According to HSE06, a sheet of HgZnBr4 has a theoretical energy gap of 3.19 eV. According to PBEsol, TaNbSb2O10 (space group #6) ((100)-plane biaxial strain: +1.5%, cell clamped out of plane) has a theoretical energy gap of 0.92 eV. According to rev-vdW-DF2, WMoSTe3 (space group P3m1) (+2.4% biaxial strain in the (0001) plane) has a theoretical energy gap of 0.00 eV. According to r2SCAN+D4, NaMgAs (space group P4/nmm) has a theoretical energy gap of 1.74 eV. At the HSE06 level, a 2D sheet of Bi2Te3 shows a theoretical energy gap of 1.45 eV. At the r2SCANh level, La2GaInO6 (space group P4/mmm) shows a theoretical energy gap of 2.87 eV. At the HSE06@PBE level, CuPt-ordered Ga2PAs (space group #160) (uniaxial strain ∥ [11-20]: +1.5%) shows a theoretical energy gap of 1.38 eV. In the lab, unstrained Ga2PAs (alloy, F-43m) shows a band gap of 2.0 eV (300 K). At the HSE06@PBE level, CdTeMoO6 (space group #113) (remark: doubtful: the k-points may have missed a band edge, or a crossing of bands) shows a theoretical energy gap of 4.64 eV. In experiments on it, the band gap is 3.59 eV (tetragonal). At the HSE06@PBE level, Ga2AlPAs2 (space group #119) shows a theoretical energy gap of 2.10 eV. At the PBEsol level, ScNbAs2 (space group #187) (at a pressure of 10 GPa) shows a theoretical energy gap of 0.00 eV. According to PBE, NbW2Mo (space group #47) ((001)-plane biaxial strain: -1.5%, cell clamped out of plane) has a theoretical energy gap of 0.00 eV. According to PBEsol, HfZrTi2N4 (space group #47) ((010)-plane biaxial strain: +1.6%, cell clamped out of plane) has a theoretical energy gap of 0.00 eV. At the r2SCAN level, Pd5CoGe3 (space group Amm2) shows a theoretical energy gap of 0.00 eV. According to optB88-vdW, KLiH2Te2 (space group #6) (uniaxial strain ∥ [001]: +0.8%) has a theoretical energy gap of 2.20 eV. According to LAK, ScBi2FeO6 (space group R3) (+2% biaxial strain in the (0001) plane) has a theoretical energy gap of 2.13 eV. At the PBE+D3(BJ) level, CuHFCl (space group #160) (ε_biax = +1% in the (0001) plane) shows a theoretical energy gap of 1.10 eV. At the RPBE level, VF2 (space group #136) shows a theoretical energy gap of 0.85 eV. At the r2SCAN+D3(BJ)-ATM level, Ta2CN (space group P3m1) shows a theoretical energy gap of 0.00 eV. At the HSE06 level, ScIn2GaO6 (space group R3) shows a theoretical energy gap of 3.74 eV. According to HSE06@PBE, KNbSe3 (space group #160) has a theoretical energy gap of 1.06 eV. According to GW (G0W0@PBE), InAlN2 (space group #156) has a theoretical energy gap of 1.68 eV. Experimentally, Al0.5In0.5N (alloy, wurtzite, P63mc) has an optical gap of 2.56 eV (film, sputtered on sapphire, degenerate n-type 10^20-10^21 cm-3, Burstein-Moss shifted). At the PBE level, TiRu (space group #187) shows a theoretical energy gap of 0.00 eV. In the lab, TiRu (B2, Pm-3m) shows a band gap of 0 eV (a metal, no gap). At the LDA+U level, Cu2GaAlO4 (space group #164) ((10-10)-plane biaxial strain: +3.6%, cell clamped out of plane) shows a theoretical energy gap of 1.30 eV. In the lab, unstrained CuAl0.5Ga0.5O2 (alloy, R-3m) shows a band gap of 2.84 eV (optical absorption). At the PBEsol+D3 level, a sheet of InGaTe2 shows a theoretical energy gap of 1.27 eV. At the PBE level, MgZnSe2 (space group P63mc) (+2.4% biaxial strain in the (0001) plane) shows a theoretical energy gap of 1.29 eV. At the HSE06@PBE level, Ge3N4 (space group #220) shows a theoretical energy gap of 3.35 eV. At the LDA level, PbSi5Ge4C2 (space group #8) shows a theoretical energy gap of 0.00 eV. According to PBE, LiBiSe2 (space group #166) has a theoretical energy gap of 1.01 eV. According to HSE06, ScNiP (space group #216) has a theoretical energy gap of 0.91 eV. According to PBE+D3(BJ), Li3AgCl3Br (space group I4mm) has a theoretical energy gap of 2.35 eV. At the SCAN level, CsCl-type SnSb (space group Pm-3m) shows a theoretical energy gap of 0.00 eV. Measurements on SnSb (phase not stated) find a band gap of 0 eV (a metal, no gap). At the PBEsol level, Ti3Ag (space group #221) ((001)-plane biaxial strain: +2%, cell clamped out of plane) shows a theoretical energy gap of 0.00 eV.